DFT results

Task: estimate the r²SCAN+rVV10 result for monoclinic Cd3Hg3Se2Te4 (space group Cm).
Answer: volume 33 Å³/atom

Q: What does r²SCAN+SOC give for orthorhombic TiNb2C2 (space group Immm)?
A: The volume is 13 Å³/atom.

Task: estimate the DFT (r2SCAN) result for rhombohedral barium orthovanadate (space group R-3m) (-1% (0001) biaxial strain).
Answer: volume 16 Å³/atom
Measurements on unstrained Ba3V2O8 (R-3m) find a volume of 15.88 Å³/atom (diffraction).

Q: What does r²SCAN+rVV10 give for tetragonal CuPt (space group P4/mmm)?
A: The volume is 13 Å³/atom.

Task: estimate the rVV10 result for trigonal SnBi4S7 (space group P-3m1) (ε_[11-20] = +1.2%, uniaxial).
Answer: volume 27 Å³/atom

Task: estimate the MS2 result for tetragonal ZrTaAg (space group P4/nmm).
Answer: volume 19 Å³/atom

Q: What does MACE-MPA-0 (machine-learned potential) give for tetragonal Sc3Pd2Pt (space group P4/mmm)?
A: The volume is 18 Å³/atom.

Q: What does DFT (PBEsol) give for BaSr3O4 (space group Pm-3m) (at 4 GPa)?
A: The volume is 17 Å³/atom.

Q: What does DFT (r2SCAN) give for SnSi2Ge (space group Cm)?
A: The volume is 24 Å³/atom.

Task: estimate the LAK result for hexagonal Hf4N2AsSb (space group P-6m2).
Answer: volume 16 Å³/atom

Q: What does DFT (r2SCAN) give for Al2InGa2As5 (space group Cm)?
A: The volume is 24 Å³/atom.

Task: estimate the r²SCAN+D4 result for tetragonal BaInAlTe4 (space group P4/nbm).
Answer: volume 37 Å³/atom